Ti2AgZnGa2 (P-6m2), at 12 GPa by r2SCAN+SOC -> atomic volume 15 Å3/atom
Pb$_3$SeTe$_2$ (#71) by PET-MAD-S 1.6 (machine-learned potential) -> atomic volume 33 Å3/atom
NbZn$_3$Pt$_4$ (#139) by PBEsol -> atomic volume 15 Å3/atom
NbOs$_3$ (#221) by HSE06 -> atomic volume 15 Å3/atom
RuCuAl$_2$ (#67) by r²SCAN -> atomic volume 13 Å3/atom
CaZnSi$_3$ (#107) by r2SCAN+SOC -> atomic volume 18 Å3/atom
AuGaTe2 (I-42d) by r²SCAN -> atomic volume 30 Å3/atom
BaMnAs (#129) by vdW-DF-C09 -> atomic volume 25 Å3/atom
SrRu$_2$SiAs (#107) by HSE06 -> atomic volume 18 Å3/atom
hexagonal Mn$_3$Ge (#194), -2.4% biaxial strain in the (11-20) plane by PET-OMat-S (machine-learned potential) -> atomic volume 11 Å3/atom
AlTe (#166), started as R-3m by r2SCAN+D3(BJ) -> atomic volume 31 Å3/atom
PdB3 (P-6m2) by PBEsol -> atomic volume 9 Å3/atom
In2Al2PAs3 (R3m) by r2SCAN+D3(BJ)-ATM -> atomic volume 25 Å3/atom
Y$_2$C (#63) by MACE-MPA-0 (machine-learned potential) -> atomic volume 23 Å3/atom; vs measured: Y2C (R-3m): volume = 22.71 Å³/atom (diffraction)
Pt$_2$AsTe (#187) by SCAN -> atomic volume 19 Å3/atom
ZnBiI (#63), -1.6% uniaxial strain along [001] by rVV10 -> atomic volume 37 Å3/atom
IrCuAl2 (P63mc) by HSE06 -> atomic volume 15 Å3/atom
Cd2GeSiN4 (I-4) by GAM -> atomic volume 13 Å3/atom
BaZn$_2$AgGa (#107) by PET-OMAD-S (machine-learned potential) -> atomic volume 22 Å3/atom
Rb$_2$LaScS$_4$ (#164) by optB88-vdW -> atomic volume 28 Å3/atom
Li (#229), +1.2% uniaxial strain along [001] by r²SCAN -> atomic volume 21 Å3/atom; vs measured: unstrained Li (Im-3m): volume = 21.61 Å³/atom (293 K, diffraction)
VTaGe$_4$ (#2) by HSE12 -> atomic volume 15 Å3/atom
BaGa$_2$H$_2$ (#164) by PBEsol+D3(BJ) -> atomic volume 16 Å3/atom; vs measured: volume = 17.40 Å³/atom (diffraction)
HfZr2SnO8 (P-42m) by MACE-MPA-0 (machine-learned potential) -> atomic volume 12 Å3/atom
SrPb$_2$Bi (#123), -0.8% biaxial strain in the (110) plane by LDA -> atomic volume 29 Å3/atom
AgCdGaSe3 (Cm) by r²SCAN -> atomic volume 26 Å3/atom
HfSnSe2Te2 (P3m1) by rVV10 -> atomic volume 30 Å3/atom
Na2InYIBr5 (P1) by PBEsol -> atomic volume 34 Å3/atom
MgCaO$_2$ (#166) by r2SCAN+D3(BJ) -> atomic volume 11 Å3/atom
Na3H2At (I4/mmm), +2% biaxial strain in the (001) plane by rev-vdW-DF2 -> atomic volume 22 Å3/atom
MgY$_2$O$_4$ (#63) by r2SCAN+D3(BJ) -> atomic volume 13 Å3/atom
Ta$_6$Cd$_3$Ag (#38) by PBEsol -> atomic volume 18 Å3/atom